Simulation summary

r²SCAN run on Rb2K4AuO (space group P1) finished: cell volume per atom = 47.7 Å^3/atom
r²SCAN run on Sc3Au2Zn (space group P-3m1, No. 164) finished: cell volume per atom = 19.1 Å^3/atom
r²SCAN run on Y3CoC4 (space group Immm) finished: cell volume per atom = 13.8 Å^3/atom
r²SCAN run on Na2Ca3Si3O10 (space group C2/c) finished: cell volume per atom = 13.1 Å^3/atom; vs measured: volume = 13.76 Å³/atom (diffraction)
r²SCAN run on SrAu2Zn (space group Pnma, No. 62) finished: cell volume per atom = 21.8 Å^3/atom
r²SCAN+U run on MgInVO4 (space group P4_122, No. 91) finished: cell volume per atom = 11.5 Å^3/atom
r²SCAN run on Np2PH2Se (space group P-3m1, No. 164) finished: cell volume per atom = 16.7 Å^3/atom
r²SCAN+rVV10 run on Mn2HfTe4 (space group C2/m, No. 12) finished: cell volume per atom = 26.9 Å^3/atom